formula & space group & case & functional & remark & result & measured \\
\hline
Pd$_{4}$Cu$_{3}$ & C2/m & (001) surface & DFT-r2SCAN & perhaps lowered by a distortion & γ$_{surf}$ 1.53 J/m2 & - \\
Ca$_{2}$Cu$_{3}$Ga$_{6}$ & R-3c & - & DFT-r2SCAN & - & cell volume per atom 17.2 Å³/atom & - \\
åkermanite-type Sr$_{2}$CoSi$_{2}$O$_{7}$ & - & - & r²SCAN+U & - & E$_{form}$ -3.02 eV per atom & - \\
Th3Al4 & Immm & - & DFT-r2SCAN & the magnetic order is undecided & maximum local moment m$_{max}$ 0.18 μ_B; spontaneous magnetization 0.07 T; modulus of the electron spin polarization P(E$_{F}$) 9 %; energy advantage of parallel spin alignment over the best alternative arrangement 3 meV per magnetic atom & - \\
Pr$_{2}$MgFeO$_{6}$ & C2/m & - & DFT-r2SCAN & - & E$_{form}$ -2.89 eV per atom & - \\
Mn$_2$O$_5$Y & Pbam & - & Boltzmann equation in r²SCAN+U & without scattering by spins & lattice thermal conductivity anisotropy κ$_{max}$/κ$_{min}$ at room temperature (r2SCAN+U, BTE) 1.71; lowest directional κ$_{L}$ at room temperature (r2SCAN+U, phonon BTE) 8.01 W/m·K; mean phonon thermal conductivity κ$_{ph}$ at room temperature calculated using r2SCAN with a Hubbard U correction 10.92 W/m·K & - \\
SrCuF4 & I4/mcm & - & DFT-r2SCAN & - & maximum local moment m$_{max}$ 0.76 μ_B; spontaneous magnetization 0.00 T; energy advantage of parallel spin alignment over the best alternative arrangement -1 meV per magnetic atom & - \\
SrGeO$_{3}$ & P-1 & - & DFT-r2SCAN & - & E$_{form}$ -2.50 eV per atom & - \\
Cs$_{2}$PdAs$_{2}$ & Cmcm & - & r²SCAN+rVV10 & - & shear modulus 10 GPa; tensile modulus 27 GPa & - \\
beta-TaON & - & - & DFT-HSE06 & without LO-TO splitting & highest Γ-point phonon frequency 857 cm-1 & highest zone-centre phonon = 835 cm⁻¹ (powder, Raman at ambient conditions) \\
AgCuZnSiTe4 & I-4 & - & AMSET without the carriers' screening of phonons (r²SCAN's bands fitted to HSE06's, with spin-orbit coupling) & - & AMSET hole drift mobility at T = 600 K 95 cm2/V·s; AMSET power factor S²σ at optimal hole doping at 600 K 22.0 μW/(cm K²); p-type Seebeck coefficient S (10¹⁹ cm⁻³, 600 K, AMSET) 316 μV K⁻¹; peak p-type ZT at 600 K with an assumed lattice thermal conductivity 0.68; hole mobility μ$_{h}$ at 600 K along the second-highest-mobility axis (AMSET) 98 cm2/V·s; 1/τ$_{POP}$ (holes, pure crystal, 600 K) 36.1 per ps & - \\
Ba2ScSbO6 & Fm-3m & - & DFT-HSE06 & - & calculated min. direct gap 5.37 eV & band gap = 4.2 eV (powder, diffuse reflectance) \\
Ni6GaAs & Fm-3m & - & DFT-r2SCAN & - & shear modulus 88 GPa; tensile modulus 231 GPa & - \\
chalcopyrite MgSiAs$_{2}$ & - & temperature: 300 & Boltzmann equation in PBEsol & - & average lattice thermal conductivity at room temperature from the Boltzmann transport equation (PBEsol) 11.41 W/m·K; smallest principal value of the PBEsol BTE lattice thermal conductivity tensor at room temperature 10.85 W/m·K; PBEsol-BTE phonon thermal conductivity anisotropy factor (maximum/minimum) at room temperature 1.08; phonon ⟨Γ/ω⟩ at room temperature (PBEsol, BTE) 0.71 %; κ$_{C}$/(κ$_{P}$ + κ$_{C}$) at room temperature (PBEsol phonon BTE) 1.13 % & - \\
MnTaO$_{4}$ & P2$_{1}$/c & temperature: 300 & Boltzmann equation in r²SCAN & - & mean phonon Γ/ω at room temperature (r2SCAN BTE) 3.31 %; off-diagonal fraction κ$_{OD}$/κ$_{L}$ at room temperature (BTE, r2SCAN) 10.54 % & - \\
Sr$_{3}$Cu$_{2}$O$_{5}$ & Immm & - & r²SCAN+U & without scattering by spins & κ$_{L}$ along a at room temperature (BTE, r2SCAN+U) 6.19 W/m·K; r2SCAN+U phonon thermal conductivity in the b direction at room temperature from the Boltzmann transport equation 9.35 W/m·K; c-axis lattice thermal conductivity at room temperature from the Boltzmann transport equation with r2SCAN+U 6.66 W/m·K; maximum directional κ$_{L}$ at room temperature from the r2SCAN+U phonon Boltzmann transport equation 9.35 W/m·K; average lattice thermal conductivity of the isotopically pure crystal at room temperature (BTE, r2SCAN+U) 7.43 W/m·K & - \\
LaMoN3 & C2/c & - & DFT-HSE06 & - & lattice thermal conductivity (LTC) along the highest-LTC direction, HSE06-BTE, 300 K 4.89 W/m·K & - \\
FeIrO$_{4}$ & P2/c & - & DFT-r2SCAN & - & net spin moment 0.52 Bohr magnetons per atom & - \\
double perovskite La$_{2}$MgGeO$_{6}$ & - & - & DFT-r2SCAN & - & cell volume per atom 11.7 Å³/atom & - \\
MoRu$_{2}$ & Cmcm & - & DFT-r2SCAN & - & current spin polarization P (majority minus minority) 0.00 %; ω$_{p}$,min over all directions 4.67 eV; largest principal plasma frequency 6.66 eV; ρλ product 7.1 10⁻¹⁶ Ω m²; (ρλ)_min (best transport axis) 5.4 10⁻¹⁶ Ω m²; ρλ figure of merit along the least favorable axis 9.8 10⁻¹⁶ Ω m² & - \\
Hf6Sn2O & P4/mnc & - & DFT-r2SCAN & - & shear modulus 41 GPa; tensile modulus 113 GPa & - \\
Pr4As3Se & Cmmm & - & DFT-r2SCAN & - & E$_{form}$ -1.91 eV per atom & - \\
LiCaP & Pnma & - & DFT-r2SCAN & - & cell volume per atom 19.0 Å³/atom & - \\
DySnO$_{3}$Cl & C2/m & - & r²SCAN+rVV10 & - & cell volume per atom 15.9 Å³/atom & - \\